Calculated properties

At the DFT (r2SCAN) level, Ta4Mo in No. 87 shows a density of states within about 0.2 eV of the Fermi level of 0.988 states/eV per atom, a Drude plasma energy (mean over directions) of 6.142 eV, a Drude plasma energy (in the basal plane) of 5.494 eV, a Drude plasma energy (along c) of 7.268 eV, a resistivity times mean free path, ρλ (mean over directions) of 6.720 10⁻¹⁶ Ω m² and a resistivity times mean free path, ρλ (in the basal plane) of 8.378 10⁻¹⁶ Ω m².

At the DFT (PBEsol) level, Ti2RuCu in No. 123 shows a volume of 14 Å³/atom.

According to optPBE-vdW, CdZn3Se3Te in No. 156 has a volume of 27 Å³/atom.

In the lab, unstrained CaMoO4 (tetragonal scheelite, I41/a) shows a band gap of 3.79 eV (powder, UV-vis diffuse reflectance). At the MN12-SX level, CaMoO4 in No. 63 (at the lattice parameters of SrMoO4) shows a calculated band gap of 5.6 eV.

According to DFT (r2SCAN), LaLuCo2Si2 in No. 74 (uniaxial [100] strain of +1.2%) has a density of states within about 0.4 eV of the Fermi level of 0.509 states/eV per atom, an energy relative to the unstrained cell of 1.776 meV/atom and a uniaxial stress, positive in tension of 2.262 GPa.

At the PET-OMat-S (machine-learned potential) level, ordered In0.8Al0.2Sb in No. 82 shows a bulk modulus of 39 GPa.

According to DFT (PBEsol), Al3P2As in No. 44 has a hole mass (harmonic mean over directions) of 0.340 m_e, a shear modulus (Hill average) of 43.39 GPa, a Young's modulus (Hill average) of 110.6 GPa, a Poisson's ratio (Hill average) of 0.275 and a Vickers hardness (empirical estimate) of 6.552 GPa.

According to DFT (r2SCAN), CsNO3 in Pmmn (+2% biaxial strain in the (100) plane) has a calculated band gap of 3.7 eV.

At the rVV10 level, InGeCrF6 in No. 143 (at the lattice parameters of InSnCrF6) shows a largest spin moment on one atom of 2.472 μB.

According to DFT (LDA), Ba2ZrPtO6 in No. 225 has a lowest optical phonon at the zone centre (negative if imaginary) of 121.1 cm⁻¹.

When PdSi (Pnma) is measured, the volume is 14.65 Å³/atom (diffraction). At the hybrid DFT (HSE06) level, PdSi in No. 129 shows a volume of 14 Å³/atom.

According to DFT (r2SCAN), D022 VNi3 in No. 139 has a density of states within about 0.2 eV of the Fermi level of 0.617 states/eV per atom, a mean Fermi velocity of 2.906 10⁵ m/s, a Drude plasma energy (mean over directions) of 3.896 eV, a Drude plasma energy (in the basal plane) of 3.883 eV, a Drude plasma energy (along c) of 3.922 eV and a resistivity times mean free path, ρλ (mean over directions) of 12.16 10⁻¹⁶ Ω m².

Experiment gives unstrained SnO2 (P42/mnm) a thermal conductivity of 30.4 W/(m K) (328 K) and a thermal conductivity of 98 W/(m K) (along c, 300 K). Experiment gives unstrained SnO2 (rutile, P42/mnm) a thermal conductivity of 55 W/(m K) (in the basal plane). According to DFT (r2SCAN), rutile SnO2 (uniaxial [110] strain of -3%) has a lowest optical phonon at the zone centre (negative if imaginary) of 96.60 cm⁻¹, a mean lattice thermal conductivity at 300 K of 42.87 W/(m K), a lattice thermal conductivity across the c axis at 300 K of 37.83 W/(m K), a lattice thermal conductivity along the c axis at 300 K of 52.95 W/(m K) and a mean lattice thermal conductivity at 300 K with a single isotope of each element of 45.10 W/(m K).

At the DFT (PBEsol) level, MoAs in P-6m2 shows an elastic Debye temperature of 474.4 K.

According to DFT (r2SCAN), CdTi2C in No. 8 has a density of states within about 0.4 eV of the Fermi level of 0.626 states/eV per atom and a highest zone-centre vibration of the computed cell of 662.6 cm⁻¹.

At the DFT (r2SCAN) level, WCuPtNi in No. 119 shows a resistivity from phonons at 300 K (in the basal plane) of 22.64 μΩ cm, a resistivity from phonons at 300 K (along c) of 106.8 μΩ cm, an electron-phonon coupling constant λ of 0.379 and an electrons' mean free path at 300 K of 4.045 nm.

According to DFT (PBEsol), InAl2AsP2 in No. 156 has a formation energy of -0.4 eV/atom.

At the r²SCAN+SOC level, Ga2AlBP4 in No. 160 shows a calculated smallest direct gap of 1.104 eV.

According to r²SCANh, K6B2SbAsP2 in No. 1 (remark: doubtful: it includes the strain energy of another functional's geometry) has an energy of mixing from K6B2AsP3 and K6B2Sb3As in the P1 structure of -0.147 meV/atom.

According to hybrid DFT (HSE06), Ta4CN3 in Cmm2 has a calculated band gap of 0.0 eV.

At the DFT (r2SCAN) level, Nb3V in No. 63 shows a density of states within about 0.2 eV of the Fermi level of 1.412 states/eV per atom.

Experimentally, AgTaO3 (R3c) has a volume of 12.10 Å³/atom (diffraction). According to DFT (r2SCAN), cubic AgTaO3 has a volume of 12 Å³/atom.

At the HISS+SOC level, Cd2Zn2S3Te in No. 160 (under biaxial strain of -3% in the (0001) plane, other dimensions fixed) shows a calculated smallest direct gap of 0.420 eV, an energy relative to the unstrained cell of 20.02 meV/atom and a mean in-plane stress, positive in tension of -4.692 GPa.

According to DFT (r2SCAN), CaMgTi2O6 in R3 has a density of 3.832 g/cm³, a mean distance to the nearest neighbour of 1.940 Å, a lattice constant a of 5.189 Å, a lattice constant c of 14.28 Å, a mean distance from Mg to its 6 nearest neighbours of 2.115 Å and a mean distance from Ca to its 6 nearest neighbours of 2.346 Å.